DFT results

With r2SCAN+U, we obtain for Mn6HgO13 [#2] (remark: the magnetic order is undecided) a maximum local moment m_max of 2.71 μB.
With r²SCAN, we obtain for RhIrO4 [Cmmm] a maximum local moment m_max of 0.18 μB, a saturation magnetization of 0.00 T, a Fermi-level spin polarization magnitude of 0.00 % and an energy advantage of parallel spin alignment over the best alternative arrangement of -6 meV per magnetic atom.
With r²SCAN, we obtain for Ni3Bi3O11 [#201] (remark: the magnetic order is undecided) a maximum local moment m_max of 0.11 μB, a saturation magnetization of 0.03 T and an energy advantage of parallel spin alignment over the best alternative arrangement of 4 meV per magnetic atom.
With r2SCAN+rVV10, we obtain for Ru4Ta5KSe2 [#123] (remark: the magnetic order is undecided) a maximum local moment m_max of 0.15 μB, a saturation magnetization of 0.01 T, a Fermi-level spin polarization magnitude of 29 % and an energy advantage of parallel spin alignment over the best alternative arrangement of 0.0 meV per magnetic atom.
Calculations on V3FeN4 [#8] with r²SCAN yield a maximum local moment m_max of 2.89 μB, a saturation magnetization of 0.00 T, a Fermi-level spin polarization magnitude of 0.00 % and an energy advantage of parallel spin alignment over the best alternative arrangement of -36 meV per magnetic atom.
With r2SCAN+U, we obtain for VFeLiO4 [#74] a maximum local moment m_max of 3.44 μB, a saturation magnetization of 0.00 T and an energy advantage of parallel spin alignment over the best alternative arrangement of -8 meV per magnetic atom.
With r2SCAN+U, we obtain for Cu31NaO48 [#146] a maximum local moment m_max of 0.89 μB, a saturation magnetization of 0.00 T and a Fermi-level spin polarization magnitude of 93 %.
Calculations on SnCoMn2 [#44] with r²SCAN yield a maximum local moment m_max of 3.71 μB, a saturation magnetization of 0.00 T and a Fermi-level spin polarization magnitude of 0.00 %. When SnCoMn2 (F-43m) is measured, the saturation moment per atom is 0.745 μB (polycrystal, 5 K, SQUID).
With r²SCAN, we obtain for Mo3HgTe3 [#176] a maximum local moment m_max of 0.04 μB, a saturation magnetization of 0.02 T and a Fermi-level spin polarization magnitude of 13 %.
With r2SCAN+U, we obtain for V2Cr3Fe3Li4O16 [#2] a maximum local moment m_max of 3.92 μB, a saturation magnetization of 0.00 T and an energy advantage of parallel spin alignment over the best alternative arrangement of -49 meV per magnetic atom.
With r²SCAN, we obtain for Fe3Mn2GeSi2 [#63] a maximum local moment m_max of 3.34 μB, a saturation magnetization of 1.44 T, a Fermi-level spin polarization magnitude of 19 % and an energy advantage of parallel spin alignment over the best alternative arrangement of 18 meV per magnetic atom.
With r²SCAN, we obtain for HfSc3MnLiTe8 [#160] (remark: the magnetic order is undecided) a maximum local moment m_max of 4.39 μB, a saturation magnetization of 0.13 T and an energy advantage of parallel spin alignment over the best alternative arrangement of -4 meV per magnetic atom.